Computed values

crystal  symmetry  system  theory  volume [Å^3/atom]  experimental value
alpha-SrSiO₃  -  +1.2% equibiaxial strain in (001)  rigid-ion Morse (force field)  15.5  unstrained SrSiO3 (C2/c): volume 14.92 Å³/atom (293 K, diffraction)
CeIrGa₃  Fmm2, no. 42  -  OFR2  18.5  -
ZnIn₂SnN₄  I4̄, no. 82  -  r2SCAN  14.5  -
Eu₂Ag₂Al  Immm, no. 71  -  HSE06  26.9  -
LaPd2Ga  R-3m  -  optB86b-vdW  20.4  -
Rb₂LiIrF₆  Fm3̄m, no. 225  -  LDA  13.0  -
AgCu₈  I4/mmm, no. 139  +0.8% equibiaxial strain in (001)  BEEF-vdW  13.1  -
LaPtZnAl₂  I4mm, no. 107  -  SevenNet-l3i5 (machine-learned potential)  20.2  -
SrAu₄P₂  R3̄m, no. 166  -  r2SCAN  20.0  -
LuAu4In  Cmmm  -  BLYP  21.0  -
HfRu₂In  Fm3̄m, no. 225  -  PBEsol  16.3  -
Cu2Ga2SO3  Cm  -  r2SCAN  12.2  -
PbHgZn₂S₄  R3m, no. 160  -  MACE-MPA-0 (machine-learned potential)  25.1  -
Zn₃Hg₃SeTe₅  Pmm2, no. 25  -  PET-OMat-S+D3(BJ) (machine-learned potential)  30.6  -
Ti2VSi2  P4/mbm  -1% uniaxial strain along [110]  HSE06  14.2  -
ScVO4  P2/c  at 3 GPa  PET-OMAD-S (machine-learned potential)  9.9  ScVO4 (I41/amd) at ambient pressure: volume 11.79 Å³/atom (296 K, diffraction)